DFT results

| Compound | Symmetry | Case | Functional | Remark | Result | experiment |
|---|---|---|---|---|---|---|
| MgCdZnO3 | P1 | Cm order with 56% unlike pairs | HSE06@PBE | - | calculated band gap 2.45 eV | - |
| monoclinic ZrO2 | P21/c | +1.5% biaxial strain in the (001) plane | rigid-ion Morse (force field) | - | energy relative to the unstrained structure 8.704 meV/atom; average of the two in-plane principal stresses (tension taken as positive) 7.824 GPa | - |
| Bi₂PCl | P3m1, #156 | - | rev-vdW-DF2 | - | E_form -0.20 eV per atom | - |
| SnSi₃Ge₄ | Pmm2, #25 | (001) biaxial strain, ε∥ = +2%, ε⊥ = 0 | PET-OMat-S (machine-learned potential) | - | energy relative to the unstrained structure 8.219 meV/atom; average of the two in-plane principal stresses (tension taken as positive) 2.663 GPa | - |
| TaSbO5 | I4mm | at 8 GPa | r2SCAN meta-GGA | - | cell volume per atom 17.4 Å3/atom | - |
| Sn2HfTiO6 | I4mm | on the lattice of Pb2HfTiO6 | DFT (PBEsol) | - | average nearest-neighbour interatomic distance 2.022 Å; ⟨d⟩ from the Sn site to its 8 NNs 2.650 Å | - |
| LuAuGe | P6₃mc, #186 | uniaxial strain ε = +1% along [0001] | SCAN | - | energy relative to the unstrained structure 0.614 meV/atom; uniaxial stress (+ tensile, − compressive) 1.043 GPa | - |
| InGaP₂ | P3m1, #156 | uniaxial strain ε = +2% along [0001] | DFT (PBEsol) | - | energy relative to the unstrained structure 3.765 meV/atom; uniaxial stress (+ tensile, − compressive) 2.832 GPa | - |
| SnPb₆SeTe₆ | R3m, #160 | - | DFT (PBE) | doubtful: the result may have an error that comes from the set-up or the analysis | average distance from the Pb site to the atoms in its nearest-neighbour shell 3.236 Å | - |
| PbCd₄SeTe₄ | R3m, #160 | - | DFT-LDA | - | harmonic average of the effective mass of holes over crystal directions 0.312 m_e | - |
| MoRhCo₂ | P3m1, #156 | - | vdW-DF-cx | - | DOS near EF (about ±0.2 eV) 1.135 states/eV per atom; ⟨vF⟩ 3.183 10⁵ m/s; spin polarization around the Fermi energy -18.90 %; maximum local spin moment 1.552 μ_B | - |
| FeCoMnNi | Pmmm | - | DFT (PBEsol) | - | cell volume per atom 10.4 Å3/atom | - |
| ScGaMgO₄ | R3m, #160 | (101̄0) biaxial strain, ε∥ = +4.5%, ε⊥ = 0 | DFT (PBE) | doubtful | harmonic average of the effective mass of holes over crystal directions 1.502 m_e | - |
| Sn₃Si₅ | Pmm2, #25 | - | DFT (PBEsol) | - | lattice parameter a 4.087 Å; unit-cell parameter b 4.138 Å; unit-cell edge length c 11.78 Å; density 4.139 g/cm³; average nearest-neighbour interatomic distance 2.470 Å | - |
| GeSi₉ | I4̄m2, #119 | uniaxial strain ε = -0.8% along [100] | DFT (PBEsol) | - | cell volume per atom 20.2 Å3/atom | - |
| CuAl2O4 | Fd-3m | - | DFT-LDA | - | net spin moment 0.14 μB/atom | - |
| AgCuSn | I4/mmm | +2% uniaxial strain along [110], other dimensions held | PET-MAD-S 1.6 (machine-learned potential) | - | energy relative to the unstrained structure 2.048 meV/atom; uniaxial stress (+ tensile, − compressive) 1.752 GPa | - |
| CaAl₂Si₂ | P3̄m1, #164 | ε_biax = +3% in the (0001) plane | DFT (PBE) | without LO-TO splitting | maximum zone-center phonon frequency (no LO-TO splitting) 340 1/cm | - |
| Al₅C₃As | P6₃mc, #186 | - | DFT (PBEsol) | - | E_form -0.04 eV per atom | - |
| In₆WO₁₂ | R3̄, #148 | - | DFT (PBEsol) | - | cell volume per atom 12.3 Å3/atom | volume 12.19 Å³/atom (diffraction) |
| MnV₃F₁₄ | C2/m, #12 | - | PBE+U | - | E_form -3.02 eV per atom | - |
| ZrWN₂ | Imm2, #44 | - | PET-OMat-S (machine-learned potential) | - | cell volume per atom 11.2 Å3/atom | - |
| RuCuGa₂ | P4/mmm, #123 | at a pressure of 6 GPa | DFT-LDA | - | cell volume per atom 12.6 Å3/atom | - |
| AlBNP | P6̄m2, #187 | ε_biax = -0.75% in the (0001) plane | SCAN | - | calculated smallest direct gap 1.155 eV | - |